Calculated properties

With r²SCAN+rVV10, we obtain for kalininite (zinc thiochromite) an atomic volume of 17.7 Å3/atom. In experiments on ZnCr2S4 (Fd-3m), the volume is 17.72 Å³/atom (diffraction).
With PBE+D3, we obtain for barium zinc fluoride (Cmc21, orthorhombic) an atomic volume of 15.3 Å3/atom. In experiments on BaZnF4 (Cmc21), the volume is 14.87 Å³/atom (200 K, diffraction).
With B3LYP, we obtain for cubic elpasolite Cs2KMnF6 an atomic volume of 19.4 Å3/atom.
With PBE0, we obtain for pseudo-hollandite TlCr5Se8 an atomic volume of 21.8 Å3/atom. In the lab, it shows a volume of 20.76 Å³/atom (diffraction).
Calculations on Ca12Al14O33 (I-4) with DFT-HSE06 yield an atomic volume of 14.6 Å3/atom.
With MACE-MPA-0 (a learned potential that was trained on PBE), at its own relaxed structure and not DFT's, we obtain for rutile-type zinc difluoride an atomic volume of 12.3 Å3/atom. In the lab, it shows a volume of 11.56 Å³/atom (diffraction).
Calculations on zinc-blende AlP (F-43m) with HSEsol yield an atomic volume of 20.3 Å3/atom.
With DFT-HSE06, we obtain for xenotime terbium orthophosphate an atomic volume of 12.1 Å3/atom. In the lab, TbPO4 (I41/amd) shows a volume of 12.19 Å³/atom (diffraction).
Calculations on Cr3Si-type triniobium aluminide with revPBE+D3 yield an atomic volume of 16.6 Å3/atom.
With HSEsol, we obtain for Rh2Si (Pnma, orthorhombic) an atomic volume of 12.7 Å3/atom.
Calculations on Li2Pt3B (P4332) with AM05 yield an atomic volume of 12.8 Å3/atom. Measurements on it find a volume of 12.84 Å³/atom (diffraction).
Calculations on Ba2YTaO6 (Fm-3m) with r²SCAN+D3 yield an atomic volume of 15.0 Å3/atom.